First-principles data

PBE+U run on Ni2O6PbSr in #38 finished: magnetic moment = 0.2 μB per atom
PBE+D3(BJ) run on Cd2S2SeZn in #156 finished: formation energy = -0.7 eV per atom
PET-OMat-S (machine-learned potential) run on Al2Co5Pt in #166 finished: volume = 12 Å³ per atom
r2SCAN run on full-Heusler Co2GaMn finished: density of states within about 0.2 eV of the Fermi level = 0.654 states/eV per atom, mean Fermi velocity = 2.369 10⁵ m/s, spin polarisation near the Fermi level = 16.95 %, shear modulus (Hill average) = 101.5 GPa, Young's modulus (Hill average) = 257.7 GPa, elastic constant C11 = 256.4 GPa
PBEsol run on CuPt-ordered Ga0.5Al0.5As finished: lowest optical phonon at the zone centre (negative if imaginary) = 63.94 cm⁻¹
PBE+D3(BJ) run on Se10Sn4Zr in #164 (remark: doubtful: the gap is so narrow that the bands may be inverted) finished: hole mass (harmonic mean over directions) = 0.474 m_e
PBEsol run on anatase-type O2Zr, uniaxial strain ∥ [001]: +3%, transverse dimensions constant finished: mean distance to the nearest neighbour = 2.079 Å, shortest distance from Zr to its first shell of neighbours = 2.079 Å, longest distance from Zr to its first shell of neighbours = 2.179 Å
mBJ run on Al2As3Ga in #44, -3.6% strain applied along the [100] axis (remark: doubtful) finished: electron effective mass = 0.38 electron masses
PBE run on AlCrMn2N in #123 (remark: doubtful) finished: formation energy = -0.4 eV per atom
MACE-MPA-0 (machine-learned potential) run on GeTiO3 in Amm2 finished: volume = 13 Å³ per atom
PBEsol run on Ge3PtSe3Te in #123 finished: volume = 21 Å³ per atom
PBEsol run on GeSe, sheet, +1% in-plane biaxial strain finished: energy relative to the unstrained cell = 1.323 meV/atom, mean in-plane stress, positive in tension = 0.657 N/m
PET-OMat-S (machine-learned potential) run on Rb2PdI6 in Fm-3m finished: volume = 42 Å³ per atom; vs lab value: volume = 38.87 Å³/atom (diffraction)
vdW-DF-cx run on MnFe2PtNi8 in P4mm (remark: doubtful: it includes the strain energy of another functional's geometry) finished: formation energy = -0.1 eV per atom
PBE run on Al2NiTa in #139, P = 3 GPa finished: calculated band gap = 0.0 eV
SevenNet-l3i5 (machine-learned potential) run on rhombohedral LiNbO3 in #161, initial symmetry: Cc (No. 9) finished: volume = 11 Å³ per atom; vs lab value: volume = 10.55 Å³/atom (diffraction)